formula	symmetry	system	lab value	method	result
2H-ZnSe	-	-	ZnSe (F-43m): formation enthalpy = -0.8447 eV/atom (298 K)	DFT (PBEsol)	enthalpy of formation -0.66 eV atom⁻¹
BaCu2S2	I41/amd	-2% biaxial strain in the (001) plane	unstrained BaCu2S2 (Pnma): volume = 19.51 Å³/atom (diffraction)	DFT (PBEsol)	atomic volume 23.3 Å³ per atom